Simulation summary

Crystal  Symmetry  Case  Method  Calculated minimum direct band gap [eV]  experimental value
O5Ta2  Cmmm  +1.5% axial strain in the [010] direction  WC  2.876  unstrained O5Ta2 (Amm2): band gap = 4.0 eV (powder, diffuse reflectance)